TaMoN in P4/nmm, Zr substituting for Mo, 1 in 8; HSE06; electronic density of states near the Fermi level (within about 0.4 eV) 0.231 states/eV per atom
CaPdF4 in I4/mcm, point defect Sc(Ca), 1-in-4 replacement; r2SCAN; net spin magnetization integrated over the cell 1 Bohr magnetons; max. atomic spin moment ms 0.243 Bohr magnetons
SrBa2NSb in P4/mmm; vdW-DF2; Voigt–Reuss–Hill shear modulus 27.25 GPa; aggregate Young's modulus Y (VRH) 65.84 GPa; elastic modulus C11 73.31 GPa; elastic modulus C12 15.98 GPa; elastic modulus C13 20.57 GPa; elastic modulus C33 77.71 GPa
NaAsS2 in C2/c, (001) surface, 8.2 Å film; HSE06; calculated smallest direct gap 1.863 eV; vs measured: bulk NaAsS2 (P21/c): band gap = 2.23 eV
SrAu2AgZn2 in P-3m1, (10-10) surface, 15.4 Å film; MS-B86bl (remark: doubtful: it includes the strain energy of another functional's geometry); surface energy σ 1.0 J m⁻²
ZrPd5Zn4 in P4/mmm, (110) surface, 8.5 Å film; PBEsol; work function φ 4.5 eV
Cd2Zn4S2TeSe3 in C2; PET-OMat-S (machine-learned potential); B0 58 GPa
BaMgS2O8 in R-3, vanadium substituting for S, 16.7% V substitution; HSE06; calculated largest gap near EF 3.525 eV; calculated ε(lowest unoccupied) − ε(highest occupied) 2.072 eV; net spin magnetization integrated over the cell 1 Bohr magnetons; max. atomic spin moment ms 0.739 Bohr magnetons